Q: What does r2SCAN meta-GGA give for Ni<sub>2</sub>La<sub>3</sub>Ge<sub>2</sub> (Immm, orthorhombic)?
A: The volume per atom is 24 Å³ per atom.

Task: estimate the r2SCAN meta-GGA result for BiPd<sub>15</sub>Y<sub>4</sub> (P4/mmm, tetragonal).
Answer: volume per atom 17 Å³ per atom

Task: estimate the r2SCAN meta-GGA result for BeIrTa (Pnma, orthorhombic).
Answer: volume per atom 13 Å³ per atom

Task: estimate the r2SCAN+U result for double perovskite Ca2FeWO6 (P21/c).
Answer: volume per atom 12 Å³ per atom

Task: estimate the r2SCAN+rVV10 result for Sr2(CN2)Cl2 (C2/m).
Answer: volume per atom 21 Å³ per atom
As measured, it has a volume of 20.98 Å³/atom (diffraction).

Q: What does optB86b-vdW give for Bi<sub>4</sub>As<sub>2</sub>Se<sub>3</sub> (P-3m1, trigonal)?
A: The volume per atom is 28 Å³ per atom.

Q: What does r2SCAN meta-GGA give for K2Ga3 (I4/mmm)?
A: The volume per atom is 27 Å³ per atom.

Task: estimate the r2SCAN+rVV10 result for ZnMg<sub>2</sub>S<sub>3</sub> (Cc, monoclinic).
Answer: volume per atom 21 Å³ per atom